With r2SCAN meta-GGA, we obtain for MoVC2 [P63/mmc] a volume of 9.6 Å³/atom.
When TlAgTe2 (I-4m2) is measured, the volume is 29.23 Å³/atom (diffraction). With r2SCAN meta-GGA, we obtain for TlAgTe2 [I-4m2] a volume of 32.9 Å³/atom.
With r²SCAN+rVV10, we obtain for LaSiI [P-3m1] a volume of 30.5 Å³/atom.
Calculations on H5IO3 [P21] with r²SCAN+D4 yield a volume of 11.5 Å³/atom.
With r²SCAN+rVV10, we obtain for ordered Sc0.2Ga0.8N [P3m1] a volume of 11.5 Å³/atom.
Calculations on RuPo2 [Pnnm] with r2SCAN meta-GGA yield a volume of 26.0 Å³/atom.
Calculations on Er5Sc11O24 [P-1] (no spin) with r2SCAN meta-GGA yield a volume of 12.6 Å³/atom.
Calculations on Ti3NiH4 [P4/mmm] with r2SCAN meta-GGA yield a volume of 8.7 Å³/atom.